Task: estimate the MACE-MPA-0 (machine-learned potential) result for ZrAgCd₂ intermetallic (P4/mmm, no. 123).
Answer: elastic tensor component C44 52.31 GPa and Hill-averaged Poisson ratio 0.290

Task: estimate the MACE-MPA-0 (machine-learned potential) result for zinc-blende InP (F4̄3m, no. 216) (+1.8% [001]/[110] shear strain).
Answer: E(ε) − E(0) 1.047 meV per atom and shear component of the stress tensor 0.696 GPa

Task: estimate the AM05 result for PtAu₂ intermetallic (C2/m, no. 12) (+2.4% uniaxial strain parallel to [100]).
Answer: electronic density of states near the Fermi level (within about 0.2 eV) 0.497 states/eV per atom

Q: What does PBEsol give for Al₂CO (P4̄m2, no. 115)?
A: The CBM effective mass is 0.26 mₑ.

Q: What does optB88-vdW give for galena (PbS) (Fm3̄m, no. 225) (+0.5% uniaxial strain parallel to [110])?
A: The V/N is 28.1 A^3/atom.
When unstrained PbS (Fm-3m) is measured, the volume is 25.98 Å³/atom (200 K, diffraction).

Q: What does HSE06+D3 give for Bi₂STeCl₂ (P3m1, no. 156) (under uniaxial strain of +2% in the [0001] direction, other dimensions fixed)?
A: The lowest zone-center optical phonon frequency (negative if imaginary) is 13.55 cm-1.

Task: estimate the HSE06 result for ordered AlAs₀.₅Sb₀.₅ (P4̄m2, no. 115) (biaxial ε_∥ = -2.4%, (001) plane) (remark: without LO-TO splitting).
Answer: highest Γ-point phonon frequency 382 cm-1

Task: estimate the r²SCAN result for lithium copper titanium telluride (LiCu₃TiTe₄) (P4̄3m, no. 215).
Answer: V/N 25.1 A^3/atom

Task: estimate the r²SCAN result for Rb2K2BeAsP (R3m) (-3% uniaxial strain along [11-20]).
Answer: V/N 34.9 A^3/atom

Q: What does LDA give for orthorhombic KCN (Pmmn, no. 59) (+4.5% [001]/[100] shear strain)?
A: The orientationally averaged electronic relative permittivity ε_r,∞ is 2.112 and the direction-averaged n(0) is 1.453.
In experiments on unstrained KCN (Fm-3m), the refractive index is 1.41 (single crystal, at 589 nm, 298 K).

Task: estimate the SevenNet-l3i5+D3(BJ) (machine-learned potential) result for bismuth rhodium iodide (BiRhI₆) (C2, no. 5) (under uniaxial strain of -2.25% in the [100] direction, other dimensions fixed) (remark: without LO-TO splitting).
Answer: highest Γ-point phonon frequency 166 cm-1

Q: What does LDA give for GeSb₂S₄ (R3̄m, no. 166) (biaxially strained by -3% in the (0001) plane, cell otherwise fixed)?
A: The computed band gap is 0.29 eV.

Q: What does r2SCAN+SOC give for Na₂InScSeS₃ (Pm, no. 6)?
A: The CBM effective mass is 0.43 mₑ.

Task: estimate the N12-SX result for rubidium lead hydride (RbPbH₂) (C2, no. 5).
Answer: V/N 30.4 A^3/atom

Task: estimate the PBEsol result for Sn3Ge3Se3STe2 (Cm).
Answer: Hill-averaged shear modulus G_H 25.62 GPa, Hill Young's modulus E_H 63.99 GPa, highest Gamma-point phonon wavenumber of the calculated cell 215.6 cm-1, E_mix (ref. Sn₃Ge₃Se₄Te₂ and Sn₃Ge₃S₄Te₂, both Cm) -2.620 meV per atom, Hill-averaged Poisson ratio 0.249 and longitudinal acoustic velocity (polycrystalline average) 3.573 km/s

Q: What does HSE06 give for Ba₂ZnSn intermetallic (Fm3̄m, no. 225)?
A: The bulk modulus is 25 GPa.